Simulation summary

Ga2CS in R3m, no. 160 by SevenNet-l3i5+D3(BJ) (machine-learned potential) (remark: without LO-TO splitting) => highest phonon wavenumber at q = 0 (without LO–TO splitting) 603 cm⁻¹
B2NP in R3m, no. 160, (0001) in-plane biaxial strain of -0.8% by LDA (remark: without LO-TO splitting) => highest phonon wavenumber at q = 0 (without LO–TO splitting) 1005 cm⁻¹
cuprite Cu2O, (110) in-plane biaxial strain of +2.4% by r2SCAN (remark: without LO-TO splitting) => highest phonon wavenumber at q = 0 (without LO–TO splitting) 650 cm⁻¹; vs measured: unstrained Cu2O (Pn-3m): highest zone-centre phonon 79 meV (Γ4- (Γ15-) mode)
SrAu2As2 in P4/nmm by SevenNet-l3i5 (machine-learned potential) (remark: without LO-TO splitting) => highest phonon wavenumber at q = 0 (without LO–TO splitting) 184 cm⁻¹
TiMoN2 in P-3m1 by MACE-MPA-0 (machine-learned potential) (remark: without LO-TO splitting) => highest phonon wavenumber at q = 0 (without LO–TO splitting) 563 cm⁻¹
epsilon-ZrH2 by MACE-MPA-0 (machine-learned potential) (remark: doubtful: it relaxed to a cell whose proportions differ from the given one's by over 8%; without LO-TO splitting) => highest phonon wavenumber at q = 0 (without LO–TO splitting) 1185 cm⁻¹
K2TiCl4Br2 in Imm2 by PBEsol (remark: without LO-TO splitting) => highest phonon wavenumber at q = 0 (without LO–TO splitting) 347 cm⁻¹
SSeI4 in Cmmm, no. 65, 1 GPa by rev-vdW-DF2 (remark: without LO-TO splitting) => highest phonon wavenumber at q = 0 (without LO–TO splitting) 269 cm⁻¹
Nb2CN in P-3m1 by PBEsol (remark: without LO-TO splitting) => highest phonon wavenumber at q = 0 (without LO–TO splitting) 729 cm⁻¹
Fe2Co5 in I4/mmm by EAM (force field) (remark: without LO-TO splitting) => highest phonon wavenumber at q = 0 (without LO–TO splitting) 302 cm⁻¹
GeO2 in I4_1/amd, no. 141 by PBE (remark: without LO-TO splitting) => highest phonon wavenumber at q = 0 (without LO–TO splitting) 769 cm⁻¹; vs measured: GeO2 (rutile, P42/mnm): highest zone-centre phonon 870 cm⁻¹ (single crystal, B2g, Raman)
SnS2 in Pa-3, no. 205 by PBE (remark: without LO-TO splitting) => highest phonon wavenumber at q = 0 (without LO–TO splitting) 296 cm⁻¹; vs measured: SnS2 (P-3m1): highest zone-centre phonon 339 cm⁻¹ (single crystal, room-temperature far-infrared reflectivity)
Sr2NCl in R-3m, no. 166 by CHGNet 0.3.0+D3(BJ) (machine-learned potential) (remark: without LO-TO splitting) => highest phonon wavenumber at q = 0 (without LO–TO splitting) 303 cm⁻¹
AlAg in Pm-3m, no. 221 by r2SCAN (remark: without LO-TO splitting) => highest phonon wavenumber at q = 0 (without LO–TO splitting) 190 cm⁻¹
GeHfO4 in P6_3mc, no. 186 by PBEsol (remark: without LO-TO splitting) => highest phonon wavenumber at q = 0 (without LO–TO splitting) 1011 cm⁻¹
Ga2ScAlO6 in R3, no. 146 by PBE (remark: without LO-TO splitting) => highest phonon wavenumber at q = 0 (without LO–TO splitting) 652 cm⁻¹